Computed values

compound, space group, case, theory, remark, result, measured
wurtzite magnesium selenide, -, -, PBE, -, atomic volume 27.5 Å3/atom, -
AlGaP2, P3m1, -, r²SCAN, -, E_f -0.62 eV/atom, -
AgNCO, R3m, -, PBEsol, without LO-TO splitting, highest-frequency Γ mode without LO–TO splitting 2186 cm⁻¹, -
L1₂-ordered AgPt3, -, -, PBEsol, -, lowest zone-center optical phonon frequency (negative if imaginary) 124.3 cm⁻¹; dimensionless electron–phonon coupling λ_el-ph 0.343; 300 K electron mean free path 12.05 nm, -
Au2GaHf, Fm-3m, -, LDA, -, average DOS within approximately ±0.2 eV of the Fermi level 0.340 states/eV per atom; mean carrier speed at the Fermi energy 7.976 10⁵ m/s, -
HfTaNb2C4, P4/mmm, -, PBE, -, average DOS within approximately ±0.2 eV of the Fermi level 0.309 states/eV per atom, -
zinc telluride, -, at 1 GPa, PBEsol, -, atomic volume 27.4 Å3/atom, ZnTe (F-43m) at ambient pressure: volume 28.08 Å³/atom (diffraction)
C2GeSi, R3m, +0.8% biaxial strain in the (0001) plane, PBE0@PBE, -, calculated band gap 1.76 eV, -